DFT results

Q: What does r2SCAN+D3(BJ) give for CuC2N3 (space group Cmcm, no. 63) (-2% (001) biaxial strain) (remark: without LO-TO splitting)?
A: The highest Γ-point phonon frequency is 2409 1/cm.
In experiments on unstrained CuC2N3 (Cmcm), the highest zone-centre phonon is 2294 cm⁻¹ (powder, Raman and infrared spectroscopy).

Task: estimate the PET-OMat-S+D3(BJ) (machine-learned potential) result for AlNbO4 (space group I-4m2, no. 119).
Answer: B_0 173 GPa

Task: estimate the PBEsol result for Mg2AuAg (space group Fm-3m, no. 225).
Answer: cell volume per atom 17.4 Å^3/atom

Q: What does r2SCAN+D3(BJ)-ATM give for brookite TiO2 (+0.8% [001] uniaxial strain)?
A: The min. optical phonon freq. at Γ (imag. as negative) is 124.6 1/cm, the relative permittivity ε_r (electronic contribution, averaged over directions) is 6.353 and the direction-averaged n(0) is 2.521.
Experiment gives unstrained TiO2 (brookite, Pbca) a refractive index of 2.6 (at 500 nm). Experiment gives unstrained TiO2 (rutile, P42/mnm) an electronic permittivity of 7.37 (weighted mean over directions).